{"compound": "S2As2O9", "space_group": "P21/c", "method": "r²SCAN+D3(BJ)", "directional harmonic mean hole mass ⟨1/mh*⟩⁻¹ [mₑ]": 2.497}
{"compound": "C6H8N8O8", "space_group": "C2/m", "system": "at 3 GPa", "method": "HSE06+D3", "conduction-band effective mass [mₑ]": 1.31}
{"compound": "ordered Zn0.4Cd0.6Se0.1S0.1Te0.8", "space_group": "P1", "system": "(001)-plane biaxial strain: -1%", "method": "DFT (r2SCAN)", "conduction-band effective mass [mₑ]": 0.10}
{"compound": "Ag2Tl", "space_group": "Cmcm", "method": "DFT-PBEsol", "remark": "without LO-TO splitting", "highest-frequency Γ mode without LO–TO splitting [cm-1]": 144}
{"compound": "SnZrO3", "space_group": "Amm2", "method": "DFT-PBEsol", "50th-percentile optical transition energy [eV]": 5.952}
{"compound": "SrCu3Ge4O12", "space_group": "Im-3", "method": "AM05", "largest atomic spin magnetic moment [μ_B]": 0.570}
{"compound": "ZrSnSe4", "space_group": "P2/m", "method": "rev-vdW-DF2", "D(E) averaged from about 0.2 eV below to about 0.2 eV above EF [states/eV per atom]": 0.291}
{"compound": "YBiTe", "space_group": "P4/nmm", "method": "PET-OMat-S (machine-learned potential)", "polycrystalline shear modulus in the Voigt-Reuss-Hill approximation [GPa]": 26.32, "polycrystalline Young's modulus (Hill) [GPa]": 67.52, "elastic constant C11 [GPa]": 89.24, "elastic constant C12 [GPa]": 56.06, "elastic constant C13 [GPa]": 24.32, "elastic constant C33 [GPa]": 84.23}
{"compound": "In5AlP4Sb2", "space_group": "P3m1", "method": "r²SCANh", "computed lowest direct bandgap [eV]": 0.180}
{"compound": "Ca2SiTe4", "space_group": "P21/m", "method": "MACE-MPA-0+D3(BJ) (machine-learned potential)", "E_form [eV per atom]": -0.9}
{"compound": "MgTe", "space_group": "P63/mmc", "system": "at 4 GPa", "method": "vdW-DF2", "V/N [A^3/atom]": 31, "experiment": "MgTe (P63mc) at ambient pressure: volume 33.00 Å³/atom (diffraction)"}
{"compound": "Ni2PdIn2", "space_group": "P3m1", "method": "DFT (r2SCAN)", "remark": "doubtful: it includes the strain energy of another functional's geometry", "E_form [eV per atom]": -0.2}
{"compound": "Ba3CaGe2O9", "space_group": "P-3m1", "method": "DFT-PBEsol", "E_form [eV per atom]": -2.3}
{"compound": "CsKCuBrCl6", "space_group": "P42/mmc", "method": "MACE-MPA-0 (machine-learned potential)", "E_form [eV per atom]": -1.1}
{"compound": "C16H4Cl4N4", "space_group": "P-1", "system": "biaxially strained by +1% in the (010) plane, cell otherwise fixed", "method": "PBEsol0", "computed energy gap [eV]": 2.9}
{"compound": "W3NbS6Te2", "space_group": "Imm2", "method": "rVV10", "V/N [A^3/atom]": 21}
{"compound": "TiMo2S2Se4", "space_group": "P3m1", "system": "at p = 0.5 GPa", "method": "r²SCAN+rVV10", "elastic constant C44 [GPa]": 19.36, "ν_VRH": 0.218}
{"compound": "C2ClNO", "space_group": "P-1", "system": "at p = 1.5 GPa", "method": "MGGAC", "conduction-band effective mass [mₑ]": 3.26}
{"compound": "ZrTaMo6", "space_group": "Amm2", "method": "DFT-PBEsol", "remark": "without LO-TO splitting", "highest-frequency Γ mode without LO–TO splitting [cm-1]": 276}
{"compound": "ordered In0.6Sc0.4N", "space_group": "C2/m", "system": "+1% [001] uniaxial strain", "method": "AK13", "computed lowest direct bandgap [eV]": 2.194}
{"compound": "CoPd", "space_group": "R-3m", "system": "at p = 12 GPa", "method": "DFT-PBEsol", "magnetic moment [μB/atom]": 1.1, "experiment": "CoPd (phase not stated) at ambient pressure: saturation moment per atom 1.16 μB"}
{"compound": "Zr2FeAl3", "space_group": "P6_3/mmc", "method": "optB86b-vdW", "remark": "not the ground state", "D(E) averaged from about 0.4 eV below to about 0.4 eV above EF [states/eV per atom]": 0.944, "DOS spin polarization near EF [%]": 6.05}
{"compound": "Ni5PdGe3", "space_group": "Amm2", "method": "DFT (r2SCAN)", "remark": "doubtful: it relaxed to a cell whose proportions differ from the given one's by over 8%", "E_form [eV per atom]": -0.3}
{"compound": "VTaNbN3", "space_group": "P3m1", "system": "at 3 GPa", "method": "DFT (r2SCAN)", "a [Å]": 3.044, "c [Å]": 7.462, "density [g/cm³]": 10.17, "average nearest-neighbour interatomic distance [Å]": 2.132, "shortest N–X distance (X in the first shell) [Å]": 2.089, "distance from N to its farthest first-shell neighbor [Å]": 2.221}
{"compound": "LaAgAuGa2", "space_group": "P4/nmm", "method": "hybrid DFT (HSE06)", "frequency of the lowest Γ-point optical mode (negative values denote imaginary frequencies) [cm-1]": 35.59}
{"compound": "Cu2MoBr6", "space_group": "R-3", "method": "r²SCAN+rVV10", "V/N [A^3/atom]": 25}
{"compound": "Hf", "space_group": "Im-3m", "method": "DFT (r2SCAN)", "a [Å]": 3.539, "density [g/cm³]": 13.38, "average nearest-neighbour interatomic distance [Å]": 3.065, "experiment": "a = 3.615 Å (β, A2 (bcc), high-temperature phase), density 12.61 g/cm³ (bcc, 2273 K)"}
{"compound": "ordered Sc0.5Ga0.5N", "space_group": "Cm", "method": "DFT-PBEsol", "E_form [eV per atom]": -1.1}
{"compound": "CTe2", "space_group": "Ibam", "system": "input structure in space group C2/c", "method": "DFT (LDA)", "computed energy gap [eV]": 0.2}
{"compound": "Au2MoO4", "space_group": "Fd-3m", "method": "hybrid DFT (HSE06)", "density [g/cm³]": 8.658, "average nearest-neighbour interatomic distance [Å]": 1.988, "a [Å]": 9.472, "mean distance d_avg of the 6 nearest atoms from the Au site [Å]": 2.544}
{"compound": "Ti4CoGa3", "space_group": "P4/mmm", "method": "r²SCAN+rVV10", "V/N [A^3/atom]": 15}
{"compound": "Mn3Sn2O2", "space_group": "R-3m", "method": "DFT-PBEsol", "D(E) averaged from about 0.2 eV below to about 0.2 eV above EF [states/eV per atom]": 0.334, "DOS spin polarization near EF [%]": -81.70, "largest atomic spin magnetic moment [μ_B]": 1.724}